Calculated properties

wurtzite-stannite Cu2HgSiS4 by derived from AMSET without the carriers' screening of phonons (r2SCAN's bands fitted to HSE06's, with spin-orbit coupling), and from the phonons' Boltzmann equation (r2SCAN) -> ZT_max (p-type, T = 600 K, κph scaled from 300 K) 0.56
triclinic Mg4CoNi2C5 (space group P-1, No. 2), gap: own, wavelength: 193, period: 100, width: 30, height: 150 by Meep, on r2SCAN+rVV10 -> extinction ratio of the wire-grid polariser at a wavelength of 193 nm 23.5 dB, WGP transmittance at 193 nm 28 %
cubic HgCd3S4 (space group P-43m, No. 215) by a model fitted to full electron-phonon transport (PBEsol, on bands fitted to HSE06's) -> (S²σ)_max for electrons 4.3 μW/(cm K²)
monoclinic Rb5Sb2As2 (space group C2/m, No. 12) by r2SCAN -> plasma frequency ωp along a 0.38 eV, Drude plasma frequency for E ∥ b 1.71 eV, intraband plasma frequency for c-axis polarisation 0.59 eV
cubic Ho6ErS8 (space group Fm-3m, No. 225), gap: HSE06, wavelength: 365, period: 100, width: 30, height: 150 by PBEsol, with independent particles -> Re(ñ) of the film at 365 nm 2.45, 365 nm k value of the film 0.73
orthorhombic CoPt3O6 (space group Cmmm, No. 65) by Boltzmann equation in the hybrid HSE06 -> relative coherence contribution to the lattice thermal conductivity at 300 K (BTE, HSE06) 0.60 %, average phonon linewidth-to-frequency ratio at 300 K from the Boltzmann transport equation with HSE06 1.04 %
1T-SiTe2 (space group P-3m1) by G0W0@r2SCAN -> τe at 2 eV (G₀W₀) 3.2 fs, electron inelastic mean free path λ at 2 eV in the G0W0 approximation 1.92 nm, electron inelastic mean free path λ at 5 eV in the G0W0 approximation 1.5 nm, G0W0 quasiparticle lifetime of holes 2 eV below the Fermi level 2.5 fs, G0W0 hole inelastic mean free path at 2 eV 1.7 nm
orthorhombic IrSbS (space group Pca21, No. 29) by r2SCAN+rVV10 -> calculated energy band gap 1.25 eV
monoclinic HgZn2Te3 (space group Cc, No. 9) by r2SCAN's bands fitted to HSE06's (with spin-orbit coupling) -> electronic band gap used (HSE06 hybrid functional, spin-orbit effects included) 1.07 eV
rhombohedral AuInSe2 (space group R-3m, No. 166) by r2SCAN+rVV10 -> net magnetic moment μ 0.00 μB/atom
tetragonal Ca3MgSe4 (space group P4/mmm, No. 123) by r2SCAN+rVV10 -> E_f -2.08 eV per atom
guyanaite (CrO(OH)) (space group Pmn21, No. 31) by r2SCAN+U -> bulk modulus B0 182 GPa [experimental value: bulk modulus 191 GPa (300 K, synchrotron X-ray diffraction to 6.2 GPa)]
kagome FeSn by time-dependent r2SCAN -> main EELS peak energy (TDDFT) 16.3 eV
orthorhombic DyAsTe (space group Pnma, No. 62) by an independent-particle absorption spectrum (r2SCAN, shifted to HSE06's gap) (remark: 4f levels left out) -> long-wavelength birefringence in the independent-particle approximation 0.690, polarization-dependent absorption edge shift 0.32 eV, index of refraction n(λ → ∞) at the independent-particle level 4.20, high-frequency dielectric constant ε∞ in the independent-particle approximation 17.61, photovoltaic efficiency limit for an absorber thickness of 50 nm 11.0 %, calculated absorption onset relative to the band gap 0.12 eV
orthorhombic BaCuO2 (space group Cmcm, No. 63) by r2SCAN+U (remark: without scattering by spins) -> lattice thermal conductivity along the a axis at 300 K from the Boltzmann transport equation with r2SCAN+U 4.12 W/(m·K), lattice thermal conductivity along the b axis at 300 K (BTE, r2SCAN+U) 4.81 W/(m·K), r²SCAN+U Boltzmann transport lattice thermal conductivity κ_lat along [001] at 300 K 7.93 W/(m·K), lattice thermal conductivity along the most conductive direction at 300 K (BTE, r2SCAN+U) 7.93 W/(m·K), average lattice thermal conductivity of the isotopically pure crystal at 300 K (BTE, r2SCAN+U) 5.64 W/(m·K)
trigonal SrCa2O3 (space group P-3m1, No. 164) by r2SCAN -> r2SCAN Boltzmann-transport lattice thermal conductivity κl along the best-conducting direction at 300 K 9.51 W/(m·K)
monoclinic Ag5Al3 (space group C2/m, No. 12) by r2SCAN, from the optical spectrum -> Drude plasma frequency 6.64 eV
rhombohedral CsHoTe2 (space group R-3m, No. 166) by r2SCAN+rVV10 (remark: 4f levels left out) -> calculated energy band gap 1.51 eV
BeAl2O4 (space group Pnma) by r2SCAN -> G 163 GPa, Young's modulus 398 GPa [experimental value: shear modulus 160 GPa (chrysoberyl, single crystal, 298 K, isotropic average), Young's modulus 446 GPa]
tetragonal Zr3Tc2Pd (space group P4/mmm, No. 123) by r2SCAN -> net magnetic moment μ 0.00 μB/atom
Lu3CuGeSe7 (space group P63) by r2SCAN+rVV10 -> density 7.53 g/cc, ΔE vs. competing phases 39 meV per atom, E_coh per atom 4.79 eV per atom
CaCu2O4 (space group I41/amd) by r2SCAN+U -> calculated energy band gap 1.16 eV
Heusler ScPd2Al by PBEsol -> line resistivity at 8 nm linewidth and 300 K (square cross-section) 27.0 μΩ·cm
hexagonal CaPdIn (space group P-62m, No. 189) by r2SCAN+rVV10 -> net magnetic moment μ 0.00 μB/atom